Computed values

Formula  Space group  System  lab value  Theory  Result
WSe2  P-6m2, No. 187  -  WSe2 (P63/mmc): density = 9.2 g/cm³  r2SCAN+D4  density 8.34 g/cc; energy relative to competing phases 23 meV atom⁻¹
La4O5Se  P-3m1, No. 164  -  -  DFT (r2SCAN)  E_f -3.53 eV atom⁻¹
GeNF  Pca2_1, No. 29  -  -  DD-RSH-CAM with spin-orbit coupling  calculated difference between the lowest direct and fundamental band gaps (E_dir − Eg) in DD-RSH-CAM 0.00 eV
NaCdSb  Pnma  temperature: 300, doping: 20  -  scattering in proportion to the density of states in r2SCAN with spin-orbit coupling  Seebeck coefficient α with DOS-proportional scattering at an n-type carrier density of 10²⁰ cm⁻³ and 300 K -16 μV/K; Seebeck coefficient at 300 K and a hole concentration of 10²⁰ cm⁻³ (scattering rate proportional to the DOS) 58 μV/K
KF5  Fmm2  -  -  vdW-DF3-opt2  density 2.54 g/cc
NaHSe  R3m, No. 160  -  -  r2SCAN+rVV10  pressure coefficient of the mean refractive index 24.66 10⁻³ per GPa; maximum M2 (longitudinal acoustic mode) 24.23 10⁻¹⁵ s³/kg; largest Brillouin scattering figure of merit n⁷p²/ρv 499.4 10⁻⁹ m² s/kg
KBr3  Pnnm, No. 58  -  -  DFT (r2SCAN)  r2SCAN high-frequency relative permittivity 3.48
PbNiLaH2  P6_3/mmc, No. 194  -  -  DFT (r2SCAN)  E_f -0.54 eV atom⁻¹
PdGeS  Pca21  -  -  r2SCAN+rVV10  minimum optical vibrational frequency 113 1/cm; maximum phonon frequency ω_max at Γ (with NAC) 358 1/cm
K4BeP2  R-3m  -  -  a calculation of effective masses (r2SCAN on HSE06's structure, without spin-orbit coupling)  r2SCAN-calculated average mh* 4.90 m_e; electron DOS mass 0.33 m_e; smallest principal value of the conduction-band effective mass tensor 0.33 m_e; electron effective mass in the heaviest direction 0.36 m_e; interband spacing to the next-higher band at the electron band edge 1.96 eV; m*_DOS,h 15.50 m_e
AgMgCa  Pnma, No. 62  -  -  DFT (r2SCAN)  magnetic moment per atom 0.00 μ_B/atom
SnPb  P4/mmm, No. 123  -  -  r2SCAN+rVV10  density 9.40 g/cc; energy relative to competing phases 99 meV atom⁻¹; E_coh per atom 3.19 eV atom⁻¹; N(EF) 0.40 per eV per atom
PaLiN2  I4_1/amd, No. 141  -  -  DFT (r2SCAN)  εs 26.1
AlGaMg  Pnma, No. 62  wavelength: 633, thickness: 10  -  DFT-PBE  lowest plasma energy ħω_p over all polarisations 4.36 eV; optical reflectance for 633 nm light 79 %; localised surface plasmon Q factor (−ε1/ε2) for 633 nm light 0.56; L* 92; a* 0.00; b* color value (+ yellow, − blue) -1
Hf2CsSe3F3  P-3, No. 147  -  -  hybrid DFT (HSE06)  calculated energy band gap 1.31 eV
RbTe  Pbam, No. 55  -  -  DFT (r2SCAN)  calculated EP at the smallest direct gap 0.00 eV
NaSbP2S6  Pc, No. 7  -  -  DFT (r2SCAN)  E_f -0.50 eV atom⁻¹
Mg2Rh3Al2  R-3m  -  -  DFT (r2SCAN)  magnetic moment per atom 0.00 μ_B/atom
Al2Ga2SbAs3  Fmm2, No. 42  -  -  r2SCAN+rVV10  calculated energy band gap 0.98 eV
MnLi2Br4  Cmmm, No. 65  -  -  r2SCAN+U+rVV10  largest atomic magnetic moment 4.56 μB; saturation magnetization 0.00 T; energetic preference for ferromagnetism over the lowest-lying alternative ordering -1 meV per magnetic atom
GaCu2Te2I  I-4m2, No. 119  -  -  hybrid DFT (HSE06)  calculated Eg (direct) 1.11 eV
AlCoZr  Cmcm, No. 63  -  -  DFT-PBE  magnetic moment per atom 0.00 μ_B/atom
LiZnN  F-43m  -  -  DFT (r2SCAN)  electron DOS mass 0.147 m_e; smallest principal value of the conduction-band effective mass tensor 0.156 m_e; electron effective mass in the heaviest direction 0.156 m_e; interband spacing to the next-higher band at the electron band edge 5.00 eV; m*_DOS,h 2.612 m_e; hole effective mass in the lightest direction 0.872 m_e
RaLiF3  Pm-3m, No. 221  carriers: electrons  -  PBEsol, with HSE06's band energies  electron mobility along the highest-mobility axis (full matrix elements) 22 cm²/(V s); weighted electron mobility μ(m*_DOS/me)^(3/2) 18 cm²/(V s); electron momentum relaxation time 7 fs; acoustic-phonon resistivity fraction ρac/ρ_tot for electrons 5 %; n-type density-of-states effective mass from HSE06 bands 0.88 m_e
Sc2In  P63/mmc  -  -  DFT (r2SCAN)  atomic volume 23.0 Å³ per atom
NbTaK2O6  R3m, No. 160  -  -  DFT (r2SCAN)  electronic part of the relative permittivity (εel) 4.92; minimum optical phonon frequency at q = 0 151 1/cm; maximum phonon frequency ω_max at Γ (with NAC) 914 1/cm; lowest polar phonon frequency 151 1/cm; birefringence in the static limit 2.03
CuZr3Te6  P31m  -  -  DFT (r2SCAN)  magnetic moment per atom 0.00 μ_B/atom
RbCdCO3F  P-6m2, No. 187  -  optical gap = 5.05 eV (powder, diffuse reflectance)  hybrid DFT (HSE06)  calculated energy band gap 3.59 eV
Cd8Ag5Pd3  P4/mmm, No. 123  -  -  DFT (r2SCAN)  E_f -0.21 eV atom⁻¹
SnCu2Li  P6_3/mmc, No. 194  -  -  phonons alone in r2SCAN, at 300 K  r2SCAN electron mean free path at 300 K 19.1 nm
InCrS3  R3c  -  -  r2SCAN+rVV10  atomic volume 19.2 Å³ per atom
Th2PbSb  R-3m  -  -  r2SCAN+rVV10  density 10.02 g/cc; energy relative to competing phases 7 meV atom⁻¹; E_coh per atom 5.43 eV atom⁻¹; N(EF) 0.54 per eV per atom